Computed values

Within DFT-r2SCAN, rhombohedral intermetallic Zr2ZnAl3 (R-3m) is found to have an elongation of the equilibrium morphology of 1.05, a Wulff shape flatness of 1, a weighted surface energy γ̄ (Wulff shape) of 1.85 J/m^2, an E_f of a 5 nm nanoparticle of -0.336 eV/atom and a Wadell sphericity of the Wulff polyhedron of 0.97. Within r2SCAN+rVV10, triclinic AuIn8As7S32 (P1) (remark: the magnetic order is undecided) is found to have a maximum atomic magnetic moment μ_max of 0.41 μB, a μ_0M_s of 0.02 T and an energy gain of the FM state over the most stable alternative spin configuration of 0.0 meV per magnetic atom. Within DFT-r2SCAN, the (219) surface of Nb4W5 (I4/mmm) is found to have a vacuum work function of 3.96 eV. Within r2SCAN+rVV10, tetragonal CaPdF4 (calcium palladium fluoride) (I4/mcm) is found to have a calculated VBM–CBM gap of 1.48 eV. Within HSE06+D3, tetragonal KAg2SbS4 (I-42m) is found to have a calculated smallest valence-to-conduction band separation at the same k-point of 2.15 eV, a calculated band gap including spin-orbit coupling of 1.34 eV, a density of 4.38 g/cc and a signed distance to the hull of all other phases (positive above) of 0 meV atom⁻¹. Within r2SCAN+rVV10, tetragonal La2ScSi2 (lanthanum scandium silicide) (P4/mbm) is found to have an enthalpy of formation of -0.76 eV/atom. Within DFT-r2SCAN, NbW3 (Fm-3m) is found to have a magnetization M of 0.00 μB per atom. A (001)-oriented surface of orthorhombic TiV2B4 (titanium vanadium boride) (Immm) was studied in DFT-r2SCAN, where its vacuum work function equals 3.83 eV. trigonal ZnGeTeO6 (P312) was studied in DFT-HSE06, where its calculated VBM–CBM gap equals 3.98 eV. Within DFT-r2SCAN, the (102) surface of CdIn2GeAs4 (I-4) is found to have a r2SCAN molecular adsorption energy of NH3 of -1.13 eV. Within r2SCAN+rVV10, the (210) surface of InSb2Te (P4/mmm) is found to have a vacuum work function of 4.38 eV. a (001)-oriented tetragonal Hf2SiAs3 surface (P-4m2) (sites: 1) was studied in RPA, on RPBE's structures, where its ΔE_H* (RPA) equals -0.35 eV, its RPA adsorption energy of CO equals -0.39 eV and its atomic hydrogen adsorption energy minus CO adsorption energy within the random-phase approximation (RPA) equals 0.05 eV. Within DFT-r2SCAN, orthorhombic intermetallic Mn3Fe13 (Amm2) is found to have an enthalpy of formation of 0.08 eV/atom. Interstitial H in SrCuIn4 (Cmcm) was studied in DFT-r2SCAN, where its H–host binding energy for a single guest atom equals -0.47 eV, its change in cell volume induced by one extra hydrogen atom equals 6.7 Å³ and its net spin moment change of the simulation cell after inserting one hydrogen atom equals 0.00 μB. Within r2SCAN+U, monoclinic BeNi7Al16O32 (beryllium nickel aluminum oxide) (Cm) is found to have a shear elastic modulus of 67 GPa and a modulus of elasticity in tension of 181 GPa. Within PBEsol ΔSCF, scaled to measurement, trigonal Ca3Al3SbSi2O14 (P321) is found to have an estimated position of the lowest-energy 4f–5d absorption of trivalent cerium of 3.51 eV. Within DFT-r2SCAN, Pb5(PO4)3F (P63/m) is found to have an average volume per atom of 15.0 Å^3/atom. MgCd2SeS2 (Cc) was studied in r2SCAN+rVV10, where its shear elastic modulus equals 16 GPa and its modulus of elasticity in tension equals 45 GPa. A silicon substitutional on phosphorus (SiP) in monoclinic Be2Sn2AsP3 (C2) was studied in the study of a defect (r2SCAN, along one configuration coordinate), where its Huang-Rhys factor of the defect equals 2.5 and its room-temperature linewidth of the acceptor emission band equals 0.22 eV. Within DFT-r2SCAN, AlZr6N4 (Cmcm) is found to have an average volume per atom of 14.4 Å^3/atom. A (10-14)-oriented surface of hexagonal YGaGe (yttrium gallium germanide) (P6_3/mmc) was studied in DFT-r2SCAN, where its vacuum work function equals 4.03 eV. tetragonal intermetallic Nd5Ir3 (P4/ncc) was studied in DFT-r2SCAN, where its incompressibility equals 76 GPa. monoclinic Hg2SnS2Br2 (P2_1/c) was studied in DFT-HSE06, where its calculated smallest valence-to-conduction band separation at the same k-point equals 2.84 eV. Within DFT-r2SCAN, orthorhombic VCoSi (vanadium cobalt silicide) (Pnma) is found to have a magnetization M of 0.00 μB per atom. Within r2SCAN+rVV10, cubic Cu3MnTe4 (copper manganese telluride) (P-43m) is found to have a minimum site-exchange energy of two unlike atoms of 0.43 eV. Within DFT-r2SCAN, a (11-20)-oriented surface of trigonal Ba8Ti3Nb4O24 (barium titanium niobium oxide) (P3m1) (remark: a learned potential puts a cut that couldn't be used 0.31 J/m² lower) is found to have a CBM depth below vacuum (semi-local functional) of 3.67 eV and an ionization potential (semilocal DFT) of 6.17 eV. BaAg2GeS4 (I-42m) was studied in a search for surface states (r2SCAN) (remark: may differ on a face or cut of like energy), where its calculated Eg(surface, semilocal) equals 1.08 eV. A (100)-oriented surface of tetragonal MgHg4Te5 (magnesium mercury telluride) (I-4) was studied in r2SCAN+rVV10, where its ionization potential (semilocal DFT) equals 5.03 eV and its CBM depth below vacuum (semi-local functional) equals 4.79 eV. CdI2-type titanium(IV) telluride was studied in r2SCAN+D4, where its elongation of the equilibrium morphology equals 1, its Wulff shape flatness equals 3.42, its surface area fraction of the dominant form on the equilibrium crystal shape equals 57 %, its weighted surface energy γ̄ (Wulff shape) equals 0.30 J/m^2, its E_f of a 5 nm nanoparticle equals -0.749 eV/atom and its Wadell sphericity of the Wulff polyhedron equals 0.73. orthorhombic Ba8La4O11N (Pmm2) was studied in DFT-r2SCAN, where its magnetization M equals 0.00 μB per atom. a (100)-oriented tetragonal intermetallic PtPb2 surface (I4/mcm) was studied in DFT-PBEsol, where its surface energy σ equals 0.51 J/m^2. Within DFT-r2SCAN, monoclinic BaRu3O9 (barium ruthenium oxide) (P2_1/m) is found to have a maximum atomic magnetic moment μ_max of 0.98 μB, a μ_0M_s of 0.00 T and a Fermi-level spin polarization magnitude of 0.00 %.